DFT results

| Crystal | Space group | Case | Functional | Result | lab value |
|---|---|---|---|---|---|
| orthorhombic EuIr2B2 | #70 | - | r2SCAN | max. atomic moment 6.71 Bohr magnetons; net magnetization 1.07 T; spin polarization ratio at the Fermi energy (absolute value) 63 %; energy advantage of parallel spin alignment over the best alternative arrangement 8 meV per magnetic atom | - |
| tetragonal NaEuCu2F8 | #97 | - | r2SCAN | max. atomic moment 5.95 Bohr magnetons; net magnetization 0.62 T; energy advantage of parallel spin alignment over the best alternative arrangement 2 meV per magnetic atom | - |
| trigonal HgSc2Se4 | #164 | - | HSE06 | calculated direct gap E_g^dir 1.39 eV | - |
| AgS2 | Pa-3 | - | PBE | cell volume per atom 20.3 Å^3/atom | - |
| scheelite-type ZrGeO4 | - | - | HSE06 | calculated direct gap E_g^dir 5.96 eV | - |
| cubic KTl3F6 | #225 | - | HSE06 | calculated direct gap E_g^dir 5.61 eV; density 6.24 g/cc; E_hull (compound itself excluded from the hull) 38 meV per atom | - |
| NaLiZnS2 | P3m1 | - | r2SCAN+rVV10 | density 2.96 g/cc; E_hull (compound itself excluded from the hull) -13 meV per atom; cohesive energy 3.37 eV atom⁻¹ | NaLiZnS2 (P-3m1): density 2.885 g/cm³ (calculated from X-ray cell) |
| tetragonal BaPd2Ge2 | #139 | - | r2SCAN | density 7.38 g/cc; cohesive energy 4.29 eV atom⁻¹; N(E_F) 0.55 per eV per atom | - |
| trigonal Na3FeV2O8 | #147 | - | r2SCAN | ΔH_f -2.29 eV atom⁻¹ | - |
| monoclinic Hf7Sn3O20 | #7 | compare: mixture | LDA | V_0 (LDA) 11.29 Å^3/atom; E_f (LDA) -3.268 eV atom⁻¹ | - |
| trigonal RbPaF6 | #163 | - | r2SCAN | ΔH_f -3.83 eV atom⁻¹ | - |
| monoclinic LiMn2F6 | #15 | - | PBE | density 3.62 g/cc; E_hull (compound itself excluded from the hull) 8 meV per atom; cohesive energy 4.34 eV atom⁻¹ | - |
| Ca3La2Pb3 | P63/mcm | - | r2SCAN | density 6.04 g/cc; E_hull (compound itself excluded from the hull) 26 meV per atom; cohesive energy 3.57 eV atom⁻¹; N(E_F) 0.15 per eV per atom | - |
| monoclinic GaSe | #12 | - | HSE06+D3 | calculated direct gap E_g^dir 2.08 eV; density 5.24 g/cc; E_hull (compound itself excluded from the hull) 15 meV per atom | GaSe (2H epsilon layered hexagonal, P-6m2): smallest direct gap 2.02 eV (300 K, optical absorption); GaSe (hexagonal, P63/mmc): density 5.03 g/cm³ |
| hexagonal Cs6NaSbTe | #174 | - | PBE | density 3.20 g/cc; cohesive energy 1.66 eV atom⁻¹ | - |
| SrNb2V2O11 | R-3m | - | r2SCAN | density 3.82 g/cc; E_hull (compound itself excluded from the hull) 5 meV per atom; cohesive energy 6.32 eV atom⁻¹ | - |
| β-NiZn | #221 | - | r2SCAN | cell volume per atom 11.6 Å^3/atom | volume 12.30 Å³/atom (diffraction) |
| rhombohedral MnCr2Te2Se2 | #160 | - | r2SCAN | net spin moment 1.57 μ_B/atom | - |
| monoclinic Si3O4BrCl3 | #5 | - | PBE0 | ΔH_f -2.17 eV atom⁻¹ | - |
| MgBe2Se3 | Cc | - | HSE06 | calculated energy gap 4.26 eV | - |
| trigonal CuInF6 | #149 | - | r2SCAN | ΔH_f -2.21 eV atom⁻¹ | - |
| hexagonal CaNb3O6 | #189 | - | r2SCAN | density 5.11 g/cc; E_hull (compound itself excluded from the hull) 68 meV per atom; cohesive energy 6.67 eV atom⁻¹; N(E_F) 0.30 per eV per atom | - |
| tetragonal HgFe2OF5 | #119 | - | r2SCAN+U | max. atomic moment 3.99 Bohr magnetons; net magnetization 0.00 T; energy advantage of parallel spin alignment over the best alternative arrangement -115.5 meV per magnetic atom | - |
| rhombohedral MgVO3 | #161 | - | r2SCAN | ΔH_f -2.76 eV atom⁻¹ | - |
| β-Lu2Si2O7 | - | - | r2SCAN | calculated energy gap 5.28 eV | optical gap 7.15 eV (10 K, exciton peak in synchrotron VUV luminescence excitation) |
| cubic Ir2BeGa | #225 | spin-paired calculation | r2SCAN | ΔH_f -0.53 eV atom⁻¹ | - |
| orthorhombic GdSI | #59 | - | r2SCAN+rVV10 | ΔH_f -2.03 eV atom⁻¹ | - |
| triclinic BaOsCl6 | #2 | - | r2SCAN+rVV10 | net spin moment 0.00 μ_B/atom | - |
| monoclinic MnCr2TeS3 | #8 | - | r2SCAN | cell volume per atom 19.6 Å^3/atom | - |
| orthorhombic RbFe2F6 | #74 | - | r2SCAN+rVV10 | density 3.79 g/cc; cohesive energy 4.49 eV atom⁻¹; N(E_F) 0.78 per eV per atom | - |
| cubic Os2Si | #225 | - | r2SCAN | cell volume per atom 14.8 Å^3/atom | - |
| tetragonal Tl2CdSnTe4 | #121 | - | r2SCAN | density 7.03 g/cc; E_hull (compound itself excluded from the hull) -8 meV per atom; cohesive energy 2.59 eV atom⁻¹ | - |